{"formula": "Ga3AsP2O12", "sg": "C2", "case": "+1.6% biaxial strain in the (100) plane", "xc": "r2SCAN", "lattice constant a [Å]": 8.525, "lattice constant b [Å]": 4.974, "lattice constant c [Å]": 11.38, "density [g/cm³]": 3.703, "mean distance to the nearest neighbour [Å]": 1.624, "shortest distance from O to its first shell of neighbours [Å]": 1.535}
{"formula": "2H-InCuO2", "sg": "P63/mmc", "case": "at 3 GPa", "xc": "PBE", "lattice constant a [Å]": 3.310, "lattice constant c [Å]": 11.69, "density [g/cm³]": 6.300, "mean distance to the nearest neighbour [Å]": 1.937, "mean distance from the In site to its 6 nearest neighbours [Å]": 2.189}
{"formula": "MnSnNP", "sg": "P3m1", "case": "-1% uniaxial strain along [1-100]", "xc": "PBEsol", "lattice constant a [Å]": 3.299, "lattice constant c [Å]": 6.732, "density [g/cm³]": 5.684, "mean distance to the nearest neighbour [Å]": 2.034, "shortest distance from P to its first shell of neighbours [Å]": 2.190, "longest distance from P to its first shell of neighbours [Å]": 2.192}
{"formula": "Zn4SnGeSi2N8", "sg": "P1", "case": "-1% biaxial strain in the (001) plane", "xc": "PBE", "lattice constant a [Å]": 5.179, "lattice constant b [Å]": 5.443, "lattice constant c [Å]": 6.523, "density [g/cm³]": 5.609, "mean distance to the nearest neighbour [Å]": 1.850, "shortest distance from N to its first shell of neighbours [Å]": 1.738}
{"formula": "BaSrTiSnO6", "sg": "Pmm2", "xc": "LDA", "lattice constant a [Å]": 5.593, "lattice constant b [Å]": 5.616, "lattice constant c [Å]": 4.017, "density [g/cm³]": 6.417, "mean distance to the nearest neighbour [Å]": 2.092}
{"formula": "ScPb2TaO6", "sg": "Amm2", "case": "+2% biaxial strain in the (001) plane", "xc": "PBE", "lattice constant a [Å]": 8.334, "lattice constant b [Å]": 5.964, "lattice constant c [Å]": 5.868, "density [g/cm³]": 8.384, "mean distance to the nearest neighbour [Å]": 2.056, "shortest distance from Pb to its first shell of neighbours [Å]": 2.395}
{"formula": "LiAgB2C2", "sg": "P-3m1", "xc": "PBE", "lattice constant a [Å]": 2.783, "lattice constant c [Å]": 7.925, "density [g/cm³]": 5.011, "mean distance to the nearest neighbour [Å]": 1.917}
{"formula": "HfTi2NiSi4", "sg": "Pm", "case": "-1% uniaxial strain along [001]", "xc": "PBEsol", "lattice constant a [Å]": 4.967, "lattice constant b [Å]": 3.842, "lattice constant c [Å]": 6.156, "density [g/cm³]": 6.425, "mean distance to the nearest neighbour [Å]": 2.455, "shortest distance from Si to its first shell of neighbours [Å]": 2.276}
{"formula": "Co3Ge2", "sg": "P-6m2", "case": "+1.5% uniaxial strain along [0001]", "xc": "PBEsol", "lattice constant a [Å]": 3.870, "lattice constant c [Å]": 4.875, "density [g/cm³]": 8.456, "mean distance to the nearest neighbour [Å]": 2.325, "shortest distance from Co to its first shell of neighbours [Å]": 2.235, "longest distance from Co to its first shell of neighbours [Å]": 2.564}
{"formula": "VGeSi", "sg": "F222", "case": "+1.6% biaxial strain in the (010) plane", "xc": "PBE", "lattice constant a [Å]": 4.760, "lattice constant b [Å]": 8.198, "lattice constant c [Å]": 8.682, "density [g/cm³]": 5.947, "mean distance to the nearest neighbour [Å]": 2.562, "shortest distance from Ge to its first shell of neighbours [Å]": 2.555}
{"formula": "PtPdSi2", "sg": "Pmc2_1", "case": "+1% biaxial strain in the (001) plane", "xc": "PBEsol", "lattice constant a [Å]": 3.576, "lattice constant b [Å]": 6.070, "lattice constant c [Å]": 5.507, "density [g/cm³]": 9.937, "mean distance to the nearest neighbour [Å]": 2.427, "shortest distance from Pt to its first shell of neighbours [Å]": 2.415}
{"formula": "SnGeSe4", "case": "2D sheet", "xc": "PBEsol", "lattice constant a [Å]": 3.690, "lattice constant b [Å]": 6.390, "mean distance to the nearest neighbour [Å]": 2.590, "height between the outermost atoms [Å]": 3.121, "shortest distance from Ge to its first shell of neighbours [Å]": 2.561, "longest distance from Ge to its first shell of neighbours [Å]": 2.586}
{"formula": "YFeNi4Se8", "sg": "F-43m", "case": "at 6 GPa", "xc": "PBE", "lattice constant a [Å]": 10.24, "density [g/cm³]": 6.246, "mean distance to the nearest neighbour [Å]": 2.407, "shortest distance from Fe to its first shell of neighbours [Å]": 2.388, "longest distance from Fe to its first shell of neighbours [Å]": 2.388, "change in volume [%]": -7.441}
{"formula": "KEuHfWO6", "sg": "F-43m", "case": "at 6 GPa", "xc": "PBEsol", "lattice constant a [Å]": 7.944, "density [g/cm³]": 8.605, "mean distance to the nearest neighbour [Å]": 2.118, "shortest distance from Hf to its first shell of neighbours [Å]": 2.040, "longest distance from Hf to its first shell of neighbours [Å]": 2.040, "change in volume [%]": -2.895}
{"formula": "Cs4SnPI3", "sg": "P-6m2", "case": "+1% uniaxial strain along [0001]", "xc": "PBE", "lattice constant a [Å]": 11.00, "lattice constant c [Å]": 5.048, "density [g/cm³]": 3.333, "mean distance to the nearest neighbour [Å]": 3.504, "shortest distance from Cs to its first shell of neighbours [Å]": 3.546, "longest distance from Cs to its first shell of neighbours [Å]": 4.353}
{"formula": "hexagonal HgO", "xc": "r2SCAN+D3(BJ)", "lattice constant a [Å]": 3.584, "lattice constant c [Å]": 8.746, "density [g/cm³]": 11.09, "mean distance to the nearest neighbour [Å]": 2.063, "measured": "a = 3.577, c = 8.681 Å (diffraction), density = 11.14 g/cm³ (trigonal)"}